Cd₅SeTe₄ in R3m, No. 160 was studied in DFT-PBE, where its theoretical smallest direct gap equals 0.316 eV. Experiment gives Cd5SeTe4 (alloy, F-43m) a band gap of 1.43 eV (photoluminescence).

ZnCd₃S₂Se₂ in P3m1, No. 156 was studied in DFT-HSE06, where its theoretical smallest direct gap equals 1.745 eV.